DFT results

Compound & Space group & System & observed & Theory & Result \\
\hline
Hg2ZnTe3 & C2 & - & - & r2SCAN meta-GGA & me* 0.23 m_e \\
WP & P-6m2 & - & - & r2SCAN meta-GGA & formation enthalpy -0.41 eV atom⁻¹ \\
cubic lanthanum aluminate & - & biaxially strained by +3% in the (111) plane & unstrained LaAlO3 (Pm-3m): volume = 11.11 Å³/atom (diffraction) & DFT (PBEsol) & mean atomic volume 11.3 Å3/atom \\
carbon & - & freestanding sheet & - & PET-MAD-S 1.6 (machine-learned potential) & frequency of the lowest Γ-point optical mode (negative values denote imaginary frequencies) 816.0 cm^-1 \\
Mg2HgSeTe2 & P3m1 & - & - & WC & me* 0.09 m_e \\
Mg2Cd4BeSe7 & R3m & - & - & r2SCAN meta-GGA & calculated minimum direct band gap 1.593 eV \\
lithium tantalate & R-3c & - & LiTaO3 (R3c): smallest direct gap = 4.9 eV (298 K) & DFT (PBEsol) & calculated minimum direct band gap 3.328 eV \\
CoNiSi4 & P4/mmm & +2% uniaxial strain along [001] & - & DFT (PBEsol) & density of states N(E) averaged over approximately EF ± 0.2 eV 0.207 states/eV per atom \\